Calculated properties

When zinc-blende AlAs (F-43m) is calculated with PET-OMAD-S+D3(BJ) (machine-learned potential), the formation energy from the elements is -0.4 eV per atom. Experimentally, it has a formation enthalpy of -0.603 eV/atom (298 K).
We ran PBE on orthorhombic Al₂GaTiSb₂As₂ (Pmm2) (4/4 superlattice) and found that its average volume per atom is 27 Å³/atom.
When Pb2ZrRuO6 (R3m) is calculated with PBE, the average volume per atom is 14 Å³/atom.
We ran PET-OMAD-S (machine-learned potential) on orthorhombic AlVScAs (Pmn2₁) and found that its average volume per atom is 16 Å³/atom.
We ran PBE on trigonal MoHfCN (P3m1) (1/1 superlattice) and found that its N(E) within ~0.4 eV of E_F is 0.673 states/eV per atom, its VRH shear modulus G is 115.5 GPa, its VRH Young's modulus is 299.8 GPa, its maximum zone-centre phonon frequency ω_max of the modelled cell is 597.2 cm-1, its Poisson's ratio (Voigt–Reuss–Hill average) is 0.298 and its longitudinal sound speed in the polycrystalline material is 6.093 km/s.
We ran PBE+D3 on a free-standing 2D crystal of bismuth(III) sulfide (bilayer, 0° twist, S over deeper-lying S) and found that its valence band maximum below the vacuum level is 6.2 eV.
When orthorhombic aluminum oxide (Cmc2₁) is calculated with PBEsol, the average volume per atom is 13 Å³/atom. In the lab, Al2O3 (R-3c) shows a volume of 8.47 Å³/atom (diffraction).
We ran PET-OMat-S (machine-learned potential) on MnPtTe2 (Pmma) and found that its VRH shear modulus G is 19.02 GPa and its VRH Young's modulus is 52.32 GPa.
We ran PET-OMAD-S (machine-learned potential) on orthorhombic Hg₂CdZnMg₂Te₆ (Pmm2) (1/1 superlattice) and found that its VRH shear modulus G is 12.23 GPa, its VRH Young's modulus is 33.29 GPa, its Poisson's ratio (Voigt–Reuss–Hill average) is 0.361, its longitudinal sound speed in the polycrystalline material is 3.098 km/s, its v_t (polycrystal) is 1.447 km/s and its Θ_D (elastic) is 151.2 K.
We ran MACE-MPA-0 (machine-learned potential) on hexagonal CeLaBr₆ (P6̄) and found that its formation energy from the elements is -2.1 eV per atom.
When cubic NiPtSi (F4̄3m) is calculated with rSCAN, the formation energy from the elements is -0.6 eV per atom.
We ran GFN1-xTB (tight binding) on trigonal Ge₃Sn (P3m1) and found that its average volume per atom is 26 Å³/atom.
We ran rVV10 on a free-standing 2D crystal of WSeTe (parallel-stacked bilayer with Se in the hollow position) and found that its bilayer E_bind per unit area is 0.431 J m⁻².
When antifluorite magnesium germanide is calculated with WC (remark: doubtful: the gap is so narrow that the bands may be crossed or inverted), the calculated band gap E_g is 0.1 eV. Experimentally, it has a band gap of 0.54 eV (polycrystal).
We ran PBEsol on orthorhombic SnCsIClBr (Pmm2) (2/2 superlattice) and found that its average electron effective mass is 0.27 m0.
When δ-titanium mononitride is calculated with PBEsol, the lattice parameter a is 4.204 angstrom, the theoretical density is 5.532 g/cc, the mean nearest-neighbour distance is 2.102 angstrom and the average nearest-neighbor distance around Ti (CN = 6) is 2.102 angstrom. When it is measured, a = 4.24 Å (rock salt, 300 K) and the density is 5.4 g/cm³ (face-centred cubic, 298 K).
We ran LDA on a free-standing 2D crystal of hafnium diselenide (2L, θ = 180°, Se atop Hf) and found that its calculated band gap E_g is 0.3 eV.
We ran PET-OMat-S (machine-learned potential) on Ni2SeS (P-3m1) (2 + 2 superlattice) and found that its VRH shear modulus G is 14.94 GPa, its VRH Young's modulus is 43.00 GPa, its Poisson's ratio (Voigt–Reuss–Hill average) is 0.439, its longitudinal sound speed in the polycrystalline material is 4.582 km/s, its v_t (polycrystal) is 1.506 km/s and its Θ_D (elastic) is 209.8 K.
When cubic caesium cadmium bromide is calculated with PET-MAD-S 1.6 (machine-learned potential), the average volume per atom is 34 Å³/atom. In the lab, CsCdBr3 (Pm-3m) shows a volume of 30.28 Å³/atom (diffraction).
We ran PBEsol on monoclinic Hg₄CdMgSe₆ (C2) (1/1 superlattice) and found that its average nearest-neighbor distance around Cd (CN = 4) is 2.681 angstrom and its average nearest-neighbor distance around Mg (CN = 4) is 2.645 angstrom.
We ran PET-OMAD-S (machine-learned potential) on orthorhombic InAlTi₆C₂ (Pmma) (2/2 superlattice) and found that its bulk modulus K is 147 GPa.
When a free-standing 2D crystal of carbon (parallel-stacked bilayer with C in the hollow position) is calculated with LDA, the bilayer E_bind per unit area is 0.194 J m⁻².
We ran PBEsol on β-tellurium trioxide and found that its formation energy from the elements is -0.9 eV per atom. When it is measured, the formation enthalpy is -352 kJ/mol.
When GaB2N3 (P3m1) is calculated with MACE-MPA-0 (machine-learned potential), the average volume per atom is 8 Å³/atom.